With WC+SOC, we obtain for body-centered cubic Na a density of states within about 0.2 eV of the Fermi energy of 0.459 states/eV per atom and an average electron speed at the Fermi level of 10.62 10⁵ m/s. Calculations on Ni3Al4 (C2/m) (-1.2% biaxial strain in the (100) plane) with PBE yield a density of states within about 0.2 eV of the Fermi energy of 0.481 states/eV per atom. Calculations on bcc Fe (No. 229) (ε_biax = -2% in the (001) plane) with PBE yield a density of states within about 0.2 eV of the Fermi energy of 0.969 states/eV per atom, an average electron speed at the Fermi level of 4.001 10⁵ m/s, a spin polarization near EF of 45.17 %, a largest local magnetic moment (spin contribution) of 2.150 μB and an average of the two in-plane principal stresses (tension taken as positive) of -5.174 GPa. Experiment gives unstrained Fe (α, Im-3m) an ordered moment of 2.175 μB (for Fe, 300 K, spin moment). With PBE, we obtain for PdNi3Si4 (Pm) a density of states within about 0.2 eV of the Fermi energy of 0.260 states/eV per atom. With PBEsol, we obtain for Se (No. 12) (pressure: 4.5 GPa) (remark: doubtful: the k-mesh, or the interpolation on it, may be too coarse) a density of states within about 0.2 eV of the Fermi energy of 0.133 states/eV per atom. With PBE+D3(BJ), we obtain for YVSe₂Te₂ (No. 187) (remark: not the ground state) a density of states within about 0.2 eV of the Fermi energy of 0.714 states/eV per atom, a spin polarization near EF of 18.56 % and a largest local magnetic moment (spin contribution) of 1.465 μB. With MS2, we obtain for TiN a density of states within about 0.2 eV of the Fermi energy of 0.407 states/eV per atom, an average electron speed at the Fermi level of 7.354 10⁵ m/s, a shear modulus (VRH average) of 203.7 GPa, a modulus of elasticity (Hill average) of 500.7 GPa, an elastic stiffness c11 of 665.8 GPa and an elastic stiffness c12 of 129.5 GPa. In experiments on TiN (Fm-3m), the shear modulus is 173 GPa (Brillouin scattering), the Young's modulus is 350 GPa, the C11 is 625 GPa (cubic) and the C12 is 165 GPa (cubic). With PBEsol, we obtain for ordered Sr₀.₅Ca₀.₅RuO₃ (No. 121) (ε_biax = -2.4% in the (001) plane) a density of states within about 0.2 eV of the Fermi energy of 0.537 states/eV per atom, a spin polarization near EF of -13.98 %, a largest local magnetic moment (spin contribution) of 0.834 μB, a strain energy of 13.76 meV/atom and an average of the two in-plane principal stresses (tension taken as positive) of -7.883 GPa. Calculations on BiSbSeTe₂ (No. 44) (ε_[100] = +2.25%, uniaxial) with PBE yield a density of states within about 0.2 eV of the Fermi energy of 0.637 states/eV per atom, a strain energy of 0.508 meV/atom and an axial stress under uniaxial loading (tensile positive) of 0.363 GPa. Calculations on Cu₂Ag₄GaSi (No. 166) with TPSS yield a density of states within about 0.2 eV of the Fermi energy of 0.280 states/eV per atom. Calculations on RuCoGeAl (P4mm) with optB88-vdW yield a density of states within about 0.2 eV of the Fermi energy of 0.406 states/eV per atom, an average electron speed at the Fermi level of 3.749 10⁵ m/s, a spin polarization near EF of 3.10 % and a largest local magnetic moment (spin contribution) of 0.378 μB. With PBE, we obtain for hexagonal WN (No. 187) (biaxially strained by +3% in the (0001) plane, cell otherwise fixed) a density of states within about 0.2 eV of the Fermi energy of 0.548 states/eV per atom, an average electron speed at the Fermi level of 6.582 10⁵ m/s, a strain energy of 43.36 meV/atom and an average of the two in-plane principal stresses (tension taken as positive) of 21.49 GPa. With PBE, we obtain for La₂ScTiO₆ (No. 123) a density of states within about 0.2 eV of the Fermi energy of 0.485 states/eV per atom and a spin polarization near EF of 20.77 %. Calculations on Cu₂AuIn (No. 216) (pressure: 12 GPa) with PBE yield a density of states within about 0.2 eV of the Fermi energy of 0.249 states/eV per atom and an average electron speed at the Fermi level of 13.19 10⁵ m/s. With WC, we obtain for Pb₂FeTaO₆ (No. 123) (keeping the Ba₂FeTaO₆ lattice) a density of states within about 0.2 eV of the Fermi energy of 0.252 states/eV per atom, a spin polarization near EF of -57.38 % and a largest local magnetic moment (spin contribution) of 3.564 μB. In experiments on unstrained Pb2FeTaO6 (alloy, R3m), the ordered moment is 3.08 μB (for Fe, 10 K, neutron powder diffraction). With PBE, we obtain for MgCu3O4 (P-43m) (at 8 GPa) (remark: doubtful) a density of states within about 0.2 eV of the Fermi energy of 0.826 states/eV per atom and a spin polarization near EF of -34.08 %.